First-principles data

We ran r2SCAN+rVV10 on SnGeSeTe (Pm) and found that its calculated smallest direct gap is 0.807 eV.
We ran HSE06@PBE on BiSbTe3 (P2_1/m) and found that its calculated smallest direct gap is 0.479 eV.
When SrCaF4 (R-3m) is calculated with HSE06@PBE, the calculated smallest direct gap is 9.345 eV.
We ran HSE06@PBE on the (110) surface of ZrSiO4 (zirconium(IV) silicate) (I4_1/amd) (4.6 Å thick layer) and found that its calculated smallest direct gap is 6.062 eV.
We ran LDA on the (100) surface of t-hafnium(IV) oxide (5.3 Å thick layer) and found that its calculated smallest direct gap is 2.456 eV. In experiments on bulk HfO2 (phase not stated), the smallest direct gap is 5.9 eV.
We ran r²SCAN on a (10-10) film of Sr2MgH6 (about 9 Å thick (on the ordered crystal's own axes), with I for the outermost H) and found that its calculated smallest direct gap is 2.595 eV.
We ran r²SCAN on the (11-20) surface of Si2GeSn (R3m) (8.2 Å film, hydrogen-capped) and found that its calculated smallest direct gap is 1.354 eV.
We ran WC on the (11-20) surface of LiNbO3-type lithium metatantalate (7.7 Å thick layer) and found that its calculated smallest direct gap is 3.003 eV. As measured, bulk LiTaO3 (R3c) has a smallest direct gap of 4.9 eV (298 K).
When the (11-20) surface of CuPt-ordered InAlP2 (R3m) (4.0 Å thick layer) is calculated with PBE, the calculated smallest direct gap is 2.145 eV. When In0.5Al0.5P (zincblende random alloy, F-43m) is measured, the smallest direct gap is 2.6 eV (film, low-temperature optical absorption).
When the (001) surface of BiGaO3 (C2/m) (6.9 Å film) is calculated with HSE06@PBE, the calculated smallest direct gap is 3.958 eV.
When the (100) surface of SnSiO4 (P-42_1m) (8.9 Å thick layer) is calculated with HSE03, the calculated smallest direct gap is 3.443 eV.
We ran HSE06@PBE on the (110) surface of KInS2 (I-42d) (7.6 Å film) and found that its calculated smallest direct gap is 3.168 eV.
We ran r2SCAN+D3(BJ) on a 2D sheet of InSb3Te6 (Cm) (1L) and found that its calculated smallest direct gap is 0.850 eV.
We ran GLLB-SC on the (0001) surface of beta-trigermanium tetranitride (7.7 Å thick layer) and found that its calculated smallest direct gap is 2.211 eV.
We ran HSE03 on GeBi2Te4 (R-3m) and found that its calculated smallest direct gap is 0.750 eV. Experiment gives GeBi2Te4 (R-3m) a band gap of 0.2 eV.
When a 2D sheet of BiSb3S3Te3 (Cm) (2 monolayers) is calculated with PBEsol+D3, the calculated smallest direct gap is 0.490 eV.